* vanadium(IV) oxide(R), (100) surface plane, 4.6 Å thick layer: LDA work function 5.91 eV; vs lab value: VO2 (P21/c): work function = 4.81 eV
* ZnMg3Ge4Te12 [Pm]: PET-OMAD-S (machine-learned potential) highest zone-centre vibration of the computed cell 250.4 cm⁻¹
* iridium(IV) oxide (IrO2) [P42/mnm], (100) surface plane, 11.4 Å thick layer: PBE mean distance to the nearest neighbour 1.966 Å, distance between the film's outermost nuclei 11.01 Å, shortest distance between two atoms 1.950 Å
* Al3GaPAs3 [Cm], (010) surface plane, 6.0 Å thick layer: r2SCAN electron affinity 4.99 eV
* VTiC2 [R-3m]: revPBE density of states within about 0.4 eV of the Fermi level 0.401 states/eV per atom
* magnesium monoxide (MgO), (110) surface plane, 4.5 Å thick layer: HSE03 calculated band gap 2.33 eV; vs lab value: bulk MgO (Fm-3m): band gap = 7.8 eV
* GeCrTe3 [R-3], nanosheet, 1 layer thick: LDA ionization energy 5.14 eV
* alpha-cristobalite SiO2 [P41212], (001) surface, 8.9 Å film: HSE06 calculated smallest direct gap 5.348 eV; vs lab value: bulk SiO2 (P42/mnm): optical gap = 8.75 eV (single crystal, 290 K, optical absorption threshold)